With rSCAN, we obtain for rhombohedral C1 F1 La1 Y1 (space group R3m, no. 160) a calculated electronic band gap of 0.00 eV.
With HSEsol, we obtain for a nanosheet of Mo1 O6 W1 (remark: doubtful) an E_vac − E_CBM of 7.68 eV.
Calculations on tetragonal Cd1 Mg1 O4 Zn2 (space group P4mm, no. 99) with PBE (remark: doubtful) yield a mh* (harmonic average over directions) of 0.654 mₑ.
With r2SCAN+rVV10, we obtain for orthorhombic Au1 Cu3 Sn4 (space group Pmma, no. 51) an average DOS within approximately ±0.4 eV of the Fermi level of 0.324 states/eV per atom.
Calculations on cubic MgTi2O4 (biaxially strained by -0.8% in the (001) plane) with r2SCAN yield an average DOS within approximately ±0.4 eV of the Fermi level of 0.575 states/eV per atom, a total energy per atom referenced to zero strain of 1.070 meV atom⁻¹ and an average of the two in-plane principal stresses (tension taken as positive) of -1.799 GPa.
Calculations on CoAgAl (space group I4mm) (+0.8% uniaxial strain along [001]) with r2SCAN yield an average vF of 4.690 10⁵ m/s.
With TPSS, we obtain for trigonal Ge2 Ni1 Zn1 (space group P-3m1, no. 164) (constrained to the NiZnSn2 lattice) a density of states at the Fermi energy of 0.465 states/eV per atom and an average vF of 6.777 10⁵ m/s.
Calculations on monoclinic Ge2 Ni1 Si2 Ti1 (space group C2, no. 5) with LDA yield a ΔHf of -0.11 eV/atom.
With SCAN, we obtain for orthorhombic As2 B5 P2 Sb1 (space group Imm2, no. 44) a ΔHf of -0.08 eV/atom.
Calculations on tetragonal niobium monoarsenide (space group I4_1md, no. 109) (constrained to the NbP lattice) with PBEsol yield a bulk elastic modulus of 267 GPa. When NbAs (tetragonal, I41md) is measured, the bulk modulus is 180 GPa (high-pressure XRD).
Calculations on cubic Mg1 S4 Zn3 (space group Pm-3m, no. 221) (2.5 GPa) with LDA (remark: doubtful) yield an average DOS within approximately ±0.2 eV of the Fermi level of 0.107 states/eV per atom.
Calculations on Ce2BiO2 (space group I4/mmm) with PBE yield an average DOS within approximately ±0.2 eV of the Fermi level of 2.163 states/eV per atom, a spin polarization near the Fermi level of 90.37 % and a largest atomic spin magnetic moment of 0.512 μB.
Calculations on Cu2InGaO4 (space group P-6m2) (+1.5% uniaxial strain along [0001]) with PBE yield an average transverse strain of -0.547 %.
Calculations on cubic Ag3 Sn1 (space group Pm-3m, no. 221) with WC yield an average DOS within approximately ±0.2 eV of the Fermi level of 0.294 states/eV per atom, an average vF of 11.81 10⁵ m/s, a shear modulus (VRH average) of 26.85 GPa, a Young's modulus (Voigt–Reuss–Hill average) of 74.05 GPa, a second-order elastic constant C11 of 124.3 GPa and a second-order elastic constant C12 of 90.57 GPa. Measurements on Ag3 Sn1 (Pmmn) find a Young's modulus of 99 GPa (296 K).
With PBE+U, we obtain for RbFeF4 (space group Pmmn) a largest atomic spin magnetic moment of 4.400 μB.
Calculations on rhombohedral Si3 Sn1 (space group R3m, no. 160) with GFN1-xTB (tight binding) yield a shear modulus (VRH average) of 32.26 GPa, a Young's modulus (Voigt–Reuss–Hill average) of 84.44 GPa, a second-order elastic constant C11 of 117.6 GPa, a second-order elastic constant C12 of 49.76 GPa, a second-order elastic constant C13 of 46.37 GPa and a second-order elastic constant C33 of 144.0 GPa.
Calculations on tetragonal Ge3 Si2 Sn1 (space group I-4m2, no. 119) with LDA yield a second-order elastic constant C33 of 126.8 GPa and a second-order elastic constant C44 of 62.17 GPa.
Calculations on orthorhombic C1 N2 Nb2 Ta1 (space group Imm2, no. 44) (biaxially strained by +2% in the (010) plane) with PBE yield a calculated electronic band gap of 0.00 eV.
Calculations on trigonal Al2 La1 O6 Y1 (space group P-3m1, no. 164) with MACE-MPA-0+D3(BJ) (machine-learned potential) yield a cell volume per atom of 12.6 A^3/atom.
With WC, we obtain for LaFeO3 (space group R-3c) (at 4 GPa) a net magnetization of 0.54 μ_B/atom. As measured, LaFeO3 (orthorhombic perovskite, Pnma) at ambient pressure has a saturation moment per atom of 0.0088 μB (single crystal, in a saturating field, weak ferromagnetic moment of canted antiferromagnet, bulk).
Calculations on rhombohedral Ge5 N8 Si1 (space group R-3m, no. 166) with PBE yield a lattice constant a of 5.820 Å, a unit-cell parameter c of 14.23 Å, a mass per unit volume of 6.004 g/cm³ and a mean nearest-neighbour (NN) spacing of 1.926 Å.
With PBE, we obtain for a nanosheet of Re1 S4 W1 (uniaxial strain εyy = +2%, y in-plane and ⊥ shortest lattice vector) an average DOS within approximately ±0.2 eV of the Fermi level of 0.434 states/eV per atom.
With MACE-MPA-0 (machine-learned potential), we obtain for orthorhombic Nb1 V1 (space group Cmmm, no. 65) ([100]–[001] shear strain: +0.75%) a total energy per atom referenced to zero strain of 0.013 meV atom⁻¹ and a τ of 0.035 GPa.
Calculations on monoclinic C4 Ta3 V1 (space group P2_1/m, no. 11) (biaxially strained by -1% in the (001) plane) with PET-OMAD-S (machine-learned potential) yield a cell volume per atom of 10.3 A^3/atom.
With PBE, we obtain for tetragonal C1 Hf1 N1 V1 (space group P4/mmm, no. 123) (biaxially strained by -1% in the (001) plane) (remark: doubtful) a net magnetization of 0.05 μ_B/atom.
Calculations on hexagonal titanium(IV) oxide (space group P6_422, no. 181) (biaxially strained by -3% in the (0001) plane) with GFN1-xTB (tight binding) yield a cell volume per atom of 16.5 A^3/atom. As measured, unstrained TiO2 (P42/mnm) has a volume of 10.41 Å³/atom (diffraction).
With r2SCAN, we obtain for tetragonal O2 Sn1 Zn1 (space group P4mm, no. 99) (remark: doubtful) a mh* (harmonic average over directions) of 1.091 mₑ.
With PBE, we obtain for rhombohedral Cd2 Hg1 S5 Zn2 (space group R3m, no. 160) a lattice constant a of 4.053 Å, a unit-cell parameter c of 50.21 Å, a mass per unit volume of 4.996 g/cm³, a mean nearest-neighbour (NN) spacing of 2.444 Å, a min. Cd–1NN distance of 2.533 Å and a longest center-to-vertex distance in the Cd coordination polyhedron of 2.557 Å.
Calculations on monoclinic Ge2 Si1 (space group C2/m, no. 12) (biaxially strained by -0.5% in the (001) plane) with B3PW91 yield a calculated minimum direct band gap of 2.174 eV.
With SevenNet-l3i5 (machine-learned potential), we obtain for orthorhombic P1 V1 Zr1 (space group Pnma, no. 62) (biaxially strained by -1% in the (100) plane) a cell volume per atom of 15.3 A^3/atom. In experiments on unstrained P1 V1 Zr1 (Pnma), the volume is 15.39 Å³/atom (diffraction).
With rSCAN, we obtain for tetragonal Al1 N5 Sc4 (space group I4/mmm, no. 139) a mh* (harmonic average over directions) of 0.350 mₑ.
Calculations on O3-sodium cobalt oxide (space group R-3m, no. 166) (5 GPa) with PBE (remark: doubtful) yield a direction-averaged optical dielectric constant of 7.670 and a static refractive index n(0) averaged over directions of 2.769.